When Cs2BaCd2S4 (No. 12) is calculated with r2SCAN, the E_f is -1.40 eV per atom.

We ran LDA on Sr2Ag2PSb (P-6m2) (remark: doubtful: it includes the strain energy of another functional's geometry) and found that its E_f is -0.77 eV per atom.

When Sc3VC2P2 (No. 164) is calculated with r2SCAN, the E_f is -0.94 eV per atom.

We ran LDA on NaCuHgSiS4 (No. 82) and found that its E_f is -0.67 eV per atom.

We ran PBEsol on CoPt6In (P4/mmm) (remark: not the ground state) and found that its E_f is -0.19 eV per atom.

We ran PET-MAD-S 1.6 (machine-learned potential) on Li2HgSiS2Se2 (No. 42) and found that its E_f is -0.93 eV per atom.

We ran LDA on Ru4NiSi5 (C2/m) (remark: doubtful: it includes the strain energy of another functional's geometry) and found that its E_f is -0.56 eV per atom.

When WMo2IrO8 (No. 10) is calculated with PBEsol, the E_f is -1.68 eV per atom.

When TiAl3-type VPd3 is calculated with r2SCAN (remark: not the ground state), the E_f is -0.27 eV per atom.

When ordered Zr0.5Ti2.5C2 (No. 156) is calculated with HSE06, the E_f is -0.83 eV per atom.

We ran r2SCAN on Ca2YS3 (No. 164) and found that its E_f is -2.41 eV per atom.

When CBrN (No. 129) is calculated with OFR2 (remark: doubtful: it includes the strain energy of another functional's geometry), the E_f is 0.43 eV per atom. Experimentally, CBrN (Pmmn) has a formation enthalpy of 33.58 kcal/mol (298 K).

We ran optPBE-vdW on Ni8CuAu3 (No. 187) and found that its E_f is 0.20 eV per atom.

We ran SevenNet-0 (machine-learned potential) on MnFe5CoGe (No. 10) (P2/m ordering, 32% unlike pairs) and found that its E_f is -0.10 eV per atom.

We ran SevenNet-l3i5 (machine-learned potential) on Cu2CdPbSeS3 (P1) and found that its E_f is -0.33 eV per atom.

We ran r2SCAN on Zr4NiPtGe2Si2 (No. 8) and found that its E_f is -0.98 eV per atom.

When FeV2S6 (No. 12) is calculated with r²SCAN+D3(BJ), the E_f is -0.84 eV per atom.

We ran LDA on AlGaTe2 (Cm) (remark: doubtful: it includes the strain energy of another functional's geometry) and found that its E_f is -0.32 eV per atom.

We ran PBEsol on CaYLi2Ga2 (No. 164) and found that its E_f is -0.35 eV per atom.

When Mg3RuPd2Ge3 (No. 189) is calculated with SCAN (remark: doubtful: it includes the strain energy of another functional's geometry), the E_f is -0.55 eV per atom.

When Ta8CoPd3 (No. 123) is calculated with r2SCAN (remark: doubtful: it includes the strain energy of another functional's geometry), the E_f is -0.15 eV per atom.

We ran TM on Mg2BiI (P4/mmm) and found that its E_f is -0.43 eV per atom.

When Mo3Se5Te (No. 8) is calculated with rev-vdW-DF2, the E_f is -0.60 eV per atom.

We ran WC on La2CrAlO6 (No. 123) (remark: not the ground state; doubtful: it includes the strain energy of another functional's geometry) and found that its E_f is -3.10 eV per atom.

We ran HSE06 on TiNbCo5Pt (Pmm2) and found that its E_f is 0.05 eV per atom.

We ran PET-OMat-S (machine-learned potential) on BaIrRhP2 (No. 119) and found that its E_f is -0.93 eV per atom.

When Zr3PtNiAgAl3 (No. 174) is calculated with r2SCAN, the E_f is -0.71 eV per atom.

When Rb2Li2SeTe (No. 99) is calculated with HSE06, the E_f is -1.23 eV per atom.

When Al5Ga3P4As4 (Cm) is calculated with WC (remark: doubtful: it includes the strain energy of another functional's geometry), the E_f is -0.24 eV per atom.

When VMo2Si3C6 (No. 156) is calculated with PBEsol, the E_f is 0.18 eV per atom.

When C12H16CdN2Se8 (No. 12) is calculated with r²SCAN+D3(BJ), the E_f is 0.06 eV per atom.

When STO (SrTiO3) (No. 87) is calculated with PBEsol, the E_f is -3.07 eV per atom. In experiments on SrTiO3 (perovskite, Pm-3m), the formation enthalpy is -1653 kJ/mol (galvanic cell measurements).